DFT results

cubic BiRuZrLi in F-43m by r²SCAN -> mean atomic volume 17.5 Å³ per atom
V2MoCr in Fm-3m by PBEsol -> mean atomic volume 13.0 Å³ per atom
trigonal B3P2Sb in P3m1, -0.75% equibiaxial strain in (0001) by r²SCAN -> mean atomic volume 13.6 Å³ per atom
ZnSnBi2 in I-42d, +1.5% uniaxial strain along [001] by HSE06 -> mean atomic volume 35.0 Å³ per atom
tetragonal BiNaF4 in P4/mmm by PBEsol -> mean atomic volume 14.2 Å³ per atom
monoclinic AlBeSiP3 in Cc by r²SCAN -> mean atomic volume 17.9 Å³ per atom
orthorhombic NiGe in Pnma by r²SCAN -> mean atomic volume 13.3 Å³ per atom [experiment: volume = 13.40 Å³/atom (diffraction)]
monoclinic InCu5 in C2/m, -3% equibiaxial strain in (001) by LDA (remark: doubtful: it relaxed to a cell whose proportions differ from the given one's by over 8%) -> mean atomic volume 12.0 Å³ per atom
CsK3H4 in I4/mmm, +1.6% biaxial strain in the (001) plane by LDA -> mean atomic volume 23.5 Å³ per atom
tetragonal Ta2Si3C4Ge in I-4m2 by HSE06 -> mean atomic volume 13.6 Å³ per atom
half-Heusler PdYSb in F-43m, -3.6% equibiaxial strain in (001) by PBEsol -> mean atomic volume 22.1 Å³ per atom
orthorhombic TiSiO4 in Pmc2_1 by MACE-MPA-0+D3(BJ) (machine-learned potential) -> mean atomic volume 12.8 Å³ per atom